{"compound": "SnGe8Pb3", "space_group": "Pmm2", "method": "r²SCAN", "lowest optical phonon at the zone centre (negative if imaginary) [cm⁻¹]": 10.75}
{"compound": "CaYCuAg", "space_group": "F-43m", "system": "on the lattice of CaYAuAg", "method": "r²SCAN", "density of states within about 0.2 eV of the Fermi level [states/eV per atom]": 0.712, "mean Fermi velocity [10⁵ m/s]": 5.596, "Drude plasma energy (mean over directions) [eV]": 5.515, "resistivity times mean free path, ρλ (mean over directions) [10⁻¹⁶ Ω m²]": 9.890}
{"compound": "Cd2Pb4Se5S", "space_group": "C2/m", "method": "HSE06", "calculated band gap [eV]": 0.85}
{"compound": "Na2InI3", "space_group": "Immm", "method": "LDA", "volume [Å³/atom]": 33.9}
{"compound": "PbK2SSe", "space_group": "P21/m", "method": "LDA", "remark": "doubtful: it includes the strain energy of another functional's geometry", "energy of formation [eV/atom]": -0.91}
{"compound": "VFeCoSi", "space_group": "F-43m", "system": "on the lattice of VFeCoGa", "method": "SevenNet-l3i5 (machine-learned potential)", "lowest optical phonon at the zone centre (negative if imaginary) [cm⁻¹]": 135.6}
{"compound": "Sc-Cu-Zn compound Sc3Cu2Zn3", "space_group": "P-62m", "method": "HSE06", "volume [Å³/atom]": 17.7}
{"compound": "potassium indium sulfide (KInS)", "space_group": "P21/m", "method": "mBEEF", "volume [Å³/atom]": 31.9}
{"compound": "Ga2Al2SbAs3", "space_group": "Pmm2", "method": "LDA", "lowest optical phonon at the zone centre (negative if imaginary) [cm⁻¹]": 52.03}
{"compound": "CaMgSi (calcium magnesium silicide)", "space_group": "P4/nmm", "method": "r2SCAN+D3(BJ)", "calculated smallest direct gap [eV]": 0.241, "expt.": "CaMgSi (Pnma): band gap 0.26 eV (photoemission)"}
{"compound": "In3GaP4", "space_group": "P-43m", "method": "PET-OMAD-S (machine-learned potential)", "energy of mixing from InP and GaP in the F-43m structure [meV/atom]": 14.42}
{"compound": "BaTeSe2", "space_group": "P4mm", "system": "-1% biaxial strain in the (001) plane", "method": "PET-OMAD-S (machine-learned potential)", "volume [Å³/atom]": 29.7}
{"compound": "MgScPt", "space_group": "Cmcm", "system": "-1.5% biaxial strain in the (001) plane", "method": "r²SCAN", "lowest optical phonon at the zone centre (negative if imaginary) [cm⁻¹]": 69.02}
{"compound": "Mn-Ni compound MnNi7", "space_group": "Fm-3m", "system": "(001) in-plane biaxial strain of -2.25%", "method": "PBEsol+SOC", "net moment [μB/atom]": 0.95}
{"compound": "W4Nb2Ta2B3C", "space_group": "Cm", "method": "r²SCAN", "volume [Å³/atom]": 13.6}
{"compound": "Zr4Si4Se3S", "space_group": "I4mm", "method": "SCAN+rVV10", "volume [Å³/atom]": 18.3}